DFT results

We ran SCAN on CaGeN in No. 129 (uniaxial strain ∥ [001]: +3%, transverse dimensions constant) and found that its mean density of states in a window of roughly ±0.2 eV centred on EF is 0.167 states/eV per atom.
We ran PBEsol on Ti2Ni in I4/mmm (-1.2% biaxial strain in the (001) plane) and found that its atomic volume is 14.0 Å³ per atom. In experiments on unstrained Ti2Ni (Fd-3m), the volume is 15.11 Å³/atom (diffraction).
When Au2SiSe3 in No. 36 is calculated with PBEsol (remark: doubtful), the εs is 9.3.
We ran BEEF-vdW on Li2ReBr6 in No. 148 (remark: not the ground state) and found that its largest atomic spin magnetic moment is 2.353 μB.
We ran r2SCAN on SnSi3 in P-6m2 and found that its minimum optical phonon frequency ω_min at the Γ point (imaginary modes negative) is 52.43 cm^-1.
We ran PBEsol on ZrCoPtZn in No. 216 and found that its bulk modulus is 177 GPa.
When BBr3 in P63/m (at 3 GPa) is calculated with HSE06+D3, the theoretical lowest direct band-gap energy E_dir is 4.849 eV.
We ran MS0 on Nb3Mo5 in P-4m2 and found that its theoretical energy gap is 0.00 eV.
We ran HSE12 on Heusler ZrPd2In and found that its theoretical energy gap is 0.00 eV. As measured, it has a band gap of 0 eV (Heusler, a metal, no gap).
When lithium thiogallate in No. 115 is calculated with r2SCAN, the formation energy is -1.19 eV atom⁻¹.
When ScPdCuSn in No. 216 is calculated with BLYP, the formation energy is -0.52 eV atom⁻¹.
We ran TPSSh on Rb2NaInBr4 in No. 10 and found that its theoretical energy gap is 3.69 eV.